{"compound": "cubic strontium zirconium oxide", "space_group": "Pm-3m, #221", "measured": "SrZrO3 (Pnma): bulk modulus = 157 GPa (powder, quoted from McKnight et al. and Knight and Bull)", "method": "MACE-MPA-0+D3(BJ) (machine-learned potential)", "K0 [GPa]": 162}
{"compound": "orthorhombic Hg3CdS2Te2", "space_group": "Cmm2, #35", "method": "Stillinger-Weber (force field)", "K0 [GPa]": 50}
{"compound": "Ni3Ag3Sn2", "space_group": "Pm", "method": "PET-OMat-S (machine-learned potential)", "K0 [GPa]": 99}
{"compound": "simple cubic germanium", "measured": "Ge (Fd-3m): bulk modulus = 76 GPa (isotropic aggregate from single-crystal elastic data)", "method": "PET-MAD-S 1.6 (machine-learned potential)", "K0 [GPa]": 71}
{"compound": "InAl3O6", "space_group": "Cm", "method": "SevenNet-0 (machine-learned potential)", "K0 [GPa]": 154}
{"compound": "rock-salt scandium monosulphide", "method": "MACE-MPA-0 (machine-learned potential)", "K0 [GPa]": 105}
{"compound": "fluorite-type Ga2Au", "method": "PET-OMat-S (machine-learned potential)", "K0 [GPa]": 82}
{"compound": "rock-salt LuS", "space_group": "Fm-3m", "method": "LDA", "K0 [GPa]": 122}
{"compound": "fluorite-type Ga2Pt", "space_group": "Fm-3m, #225", "method": "r²SCAN", "K0 [GPa]": 135}
{"compound": "orthorhombic CoFeB2", "space_group": "Amm2, #38", "method": "SevenNet-0 (machine-learned potential)", "K0 [GPa]": 276}
{"compound": "rhombohedral CaSrNCl", "space_group": "R3m, #160", "method": "GGA-PBEsol", "K0 [GPa]": 58}
{"compound": "rutile ruthenium oxide", "measured": "bulk modulus = 270 GPa", "method": "LDA", "K0 [GPa]": 311}
{"compound": "trigonal Zn5CdSe6", "space_group": "P3m1, #156", "method": "Stillinger-Weber (force field)", "K0 [GPa]": 63}
{"compound": "Nb", "space_group": "Im-3m", "measured": "bulk modulus = 170 GPa", "method": "AM05", "K0 [GPa]": 186}
{"compound": "orthorhombic HfTi2CN2", "space_group": "Immm, #71", "method": "PET-OMat-S (machine-learned potential)", "K0 [GPa]": 247}
{"compound": "monoclinic Ni3Co2Cu", "space_group": "C2/m, #12", "method": "EAM (force field)", "K0 [GPa]": 172}
{"compound": "RuNiCuAl2", "space_group": "I4mm", "method": "MACE-MPA-0 (machine-learned potential)", "K0 [GPa]": 150}
{"compound": "rhombohedral RuBiO3", "space_group": "R3m, #160", "method": "MACE-MPA-0 (machine-learned potential)", "K0 [GPa]": 117}
{"compound": "beta-trisilicon tetranitride", "space_group": "P6_3/m, #176", "system": "P63 starting geometry", "measured": "bulk modulus = 270 GPa (equation of state)", "method": "non-SCC DFTB (tight binding)", "K0 [GPa]": 315}
{"compound": "face-centered cubic nickel", "measured": "bulk modulus = 186 GPa (isothermal)", "method": "LDA", "K0 [GPa]": 256}
{"compound": "face-centered cubic platinum", "measured": "bulk modulus = 280 GPa (isothermal)", "method": "AM05", "K0 [GPa]": 294}
{"compound": "cubic Ge3C5", "space_group": "P-43m, #215", "method": "GGA-PBE", "K0 [GPa]": 207}
{"compound": "hexagonal LaTeCl", "space_group": "P6_3mc, #186", "method": "PET-MAD-S 1.6+D3(BJ) (machine-learned potential)", "K0 [GPa]": 46}
{"compound": "HfNb2Si3", "space_group": "Cmmm", "method": "PET-OMAD-S (machine-learned potential)", "K0 [GPa]": 155}
{"compound": "hexagonal zinc telluride", "space_group": "P6_422, #181", "measured": "ZnTe (zincblende, F-43m): bulk modulus = 51 GPa", "method": "GGA-PBEsol", "K0 [GPa]": 56}
{"compound": "monoclinic In3B3P4As2", "space_group": "Cm, #8", "method": "PET-OMAD-S (machine-learned potential)", "K0 [GPa]": 80}
{"compound": "rhombohedral YLiTe2", "space_group": "R-3m, #166", "method": "GGA-PBEsol", "K0 [GPa]": 37}
{"compound": "hexagonal trisodium antimonide", "space_group": "P6_3/mmc, #194", "system": "at the lattice parameters of Na3Bi", "method": "GGA-PBE", "K0 [GPa]": 15}
{"compound": "monoclinic Au2AgPt", "space_group": "P2/m, #10", "method": "MACE-MPA-0 (machine-learned potential)", "K0 [GPa]": 142}
{"compound": "monoclinic Mo5W3N8", "space_group": "C2/m, #12", "method": "PET-OMat-S (machine-learned potential)", "K0 [GPa]": 350}
{"compound": "orthorhombic MoTa", "space_group": "Cmmm, #65", "method": "GGA-PBE", "K0 [GPa]": 226}
{"compound": "AlB2-type tungsten diboride", "space_group": "P6/mmm, #191", "measured": "WB2 (P63/mmc): bulk modulus = 349 GPa (powder, ultrasonic)", "method": "LDA", "K0 [GPa]": 355}